crystal & symmetry & system & observed & theory & computed smallest direct gap [eV] \\
\hline
rhombohedral Zn$_{4}$HgSSe$_{4}$ & R3m & under biaxial strain of -0.5% in the (10$\bar{1}$0) plane & - & r²SCAN & 0.702 \\
tetragonal AgGaSe$_{2}$ (AGSe) & P4$_{2}$/m & with the lattice vectors of AuGaSe$_{2}$ & unstrained AgGaSe2 (I-42d): band gap = 1.8 eV (powder, optical band gap) & GGA-PBEsol & 2.461 \\
rhombohedral Zn$_{6}$CdTe$_{7}$ & R3m & - & - & GAM & 1.075 \\
monoclinic AuKRbAs & P2$_{1}$/m & - & - & r²SCAN & 1.221 \\
rhombohedral NaS (sodium disulfide) & R3m & - & - & HSE & 2.260 \\
tetragonal Ga$_{2}$Se$_{5}$ & I4/m & - & - & SCAN0 & 3.191 \\
Li7O2Cl3 & I4/mmm & - & - & DD-RSH-CAM & 9.010 \\
greenockite (cadmium sulphide) & - & uniaxial strain ∥ [1$\bar{1}$00]: +1% & unstrained CdS (P63mc): band gap = 2.4 eV (bulk) & GGA-PBEsol & 1.028 \\